Crystal; experiment; Functional; Remark; Highest phonon wavenumber at q = 0 (without LO–TO splitting) [cm⁻¹]
tellurium-I; highest zone-centre phonon 141.2 cm⁻¹ (powder, Raman); PBE+D3(BJ); without LO-TO splitting; 128